First-principles data

| compound | symmetry | case | functional | remark | result | experiment |
|---|---|---|---|---|---|---|
| Zr2CAl MAX phase | P63/mmc | - | DFT-r2SCAN | - | theoretical density 5.285 g/cm3; mean NN distance 2.486 Å; cell length a 3.319 Å; c-axis lattice parameter 14.59 Å; mean distance d<sub>avg</sub> of the 12 nearest atoms from the Al site 3.188 Å | density 5.3 g/cm³ (theoretical density from lattice parameters), a = 3.324, c = 14.571 Å (polycrystal, XRD) |
| HfVO4 | P21 | +3% biaxial strain in the (010) plane | PET-OMat-S (machine-learned potential) | - | strain energy per atom 15.97 meV per atom; mean in-plane stress σ<sub>∥</sub> (positive = tensile) 7.244 GPa | - |
| MoTa<sub>3</sub> | P4/mmm, tetragonal | under biaxial strain of -2.25% in the (001) plane | DFT (LDA) | - | DOS near E<sub>F</sub> (about ±0.2 eV) 1.047 states/eV per atom; strain energy per atom 19.14 meV per atom; mean in-plane stress σ<sub>∥</sub> (positive = tensile) -8.285 GPa | - |
| BaKI<sub>3</sub> | P4/mbm, tetragonal | - | PET-OMat-S (machine-learned potential) | - | average volume per atom 56.4 Å^3/atom | - |
| hexagonal La2O2S | P-3m1 | +2.4% biaxial strain in the (11-20) plane | PET-OMat-S (machine-learned potential) | - | average volume per atom 20.5 Å^3/atom | unstrained La2O2S (P-3m1): volume 19.70 Å³/atom (diffraction) |
| Al<sub>6</sub>Zr<sub>10</sub>O | P-31m, trigonal | under biaxial strain of -2.4% in the (11-20) plane | DFT-r2SCAN | - | DOS near E<sub>F</sub> (about ±0.4 eV) 0.759 states/eV per atom | - |
| KInClBr | P4mm | - | vdW-DF-cx | - | computed direct band gap 2.880 eV | - |
| SnGe2O6 | C222 | - | MACE-MPA-0 (machine-learned potential) | - | lowest zone-centre optic mode frequency (negative when imaginary) -99.36 cm⁻¹ | - |
| GeSSe | - | 2D sheet, constrained to the SnSSe lattice | LDA (VWN) | - | average electron effective mass 0.31 mₑ | - |
| TlLuSSe | R3m, rhombohedral | - | DFT-r2SCAN | - | direction-averaged hole mass m<sub>h</sub> (harmonic mean) 0.319 mₑ | - |
| ordered W<sub>0.75</sub>Mo<sub>0.25</sub>O<sub>3</sub> | P4, tetragonal | - | DFT-PBE | - | cell length a 5.309 Å; c-axis lattice parameter 8.050 Å; theoretical density 6.145 g/cm3; mean NN distance 1.831 Å; distance from molybdenum to the closest atom in its first coordination shell 1.730 Å; distance from molybdenum to the furthest atom in its first coordination sphere 1.907 Å | - |
| InY<sub>6</sub>BN<sub>8</sub> | C2/m, monoclinic | - | PET-MAD-S 1.6 (machine-learned potential) | - | ΔE<sub>f</sub> -1.53 eV per atom | - |
| InYAl2N4 | P-42m | - | DFT-PBE | - | computed direct band gap 1.916 eV | - |
| VTi<sub>2</sub>TaSi<sub>4</sub> | Pmmm, orthorhombic | under biaxial strain of -1.2% in the (001) plane | DFT-PBE | - | cell length a 3.483 Å; b-axis length 4.374 Å; c-axis lattice parameter 7.563 Å; theoretical density 6.339 g/cm3; mean NN distance 2.550 Å; distance from silicon to the closest atom in its first coordination shell 2.526 Å | - |
| W6PtAl | Pm-3 | - | DFT-PBE | doubtful: it includes the strain energy of another functional's geometry | ΔE<sub>f</sub> -0.05 eV per atom | - |
| ordered Sn<sub>0.25</sub>Si<sub>0.75</sub>O<sub>2</sub> | C2, monoclinic | - | rigid-ion Morse (force field) | without LO-TO splitting | highest phonon wavenumber at q = 0 (without LO–TO splitting) 1057 cm⁻¹ | - |